According to GLLB-SC, YGaSc2Al2N6 in No. 5 (at p = 4 GPa) has a computed band gap of 2.9 eV.
According to r2SCAN+rVV10, L12 Ni3Pt in Pm-3m has a density of states within about 0.2 eV of the Fermi level of 1.242 states/eV per atom, a spin polarisation near the Fermi level of -76.43 % and a largest spin moment on one atom of 0.822 μB.
According to DFT (PBE), Na2Ti2Sb2O in No. 139 ((110) plane strained biaxially by +1.2%) has a lattice constant a of 4.154 Å, a lattice constant c of 17.06 Å, a density of 4.528 g/cm³, a mean distance to the nearest neighbour of 2.608 Å, a shortest distance from Sb to its first shell of neighbours of 2.910 Å and a longest distance from Sb to its first shell of neighbours of 3.601 Å. When unstrained Na2Ti2Sb2O (I4/mmm) is measured, a = 4.144, c = 16.561 Å.
According to DFT (PBE), Zn5Se2Te3 in I-4m2 has a hole mass (harmonic mean over directions) of 0.183 m_e.
According to LDA+U, W2TiVO8 in No. 71 (under biaxial strain of +2.4% in the (001) plane, other dimensions fixed) (remark: not the ground state) has a net magnetic moment of 0.2 μB/atom.
According to PBE+U, Cs2MnP2O7 in No. 9 has a lattice constant a of 7.802 Å, a lattice constant b of 13.12 Å, a lattice constant c of 10.35 Å and a β of the conventional cell of 112.1 °.
According to DFT (PBE), ordered Hf0.5Zr0.5Si0.5Ge0.5O4 in No. 44 has a mean electron effective mass of 0.43 m_e.
At the HSE06@PBE level, GeSiO4 in P321 shows a computed smallest direct gap of 5.573 eV.
According to DFT (r2SCAN), SnZnSeTe in No. 6 ((001) plane strained biaxially by -1%) has a volume of 30 Å³/atom.
At the LDA (VWN) level, Mn2GaB in No. 31 shows a density of states within about 0.2 eV of the Fermi level of 0.764 states/eV per atom, a spin polarisation near the Fermi level of 0.45 % and a largest spin moment on one atom of 2.014 μB.
According to DFT (PBEsol), WSnS4 in No. 74 has an elastic Debye temperature of 252.1 K.
According to DFT (LDA), Ba2AsTaO6 in No. 25 (remark: doubtful: it includes the strain energy of another functional's geometry) has a formation energy of -2.8 eV/atom.
At the DFT (PBEsol) level, layered perovskite Sr2MoO4 (at p = 2 GPa) shows a change in volume of -1.298 %.
According to DFT (PBEsol), Cs2Ag2TiSe4 in No. 132 has a mean electron effective mass of 0.89 m_e.
According to DFT (PBEsol), VTi2GeSi5 in No. 107 (lattice fixed to that of VW2GeSi5) has a density of states within about 0.2 eV of the Fermi level of 0.650 states/eV per atom.
According to WC+SOC, B2 RuAl (uniaxial strain ε = -2.4% along [110]) has a density of states within about 0.2 eV of the Fermi level of 0.781 states/eV per atom and a mean Fermi velocity of 5.494 10⁵ m/s.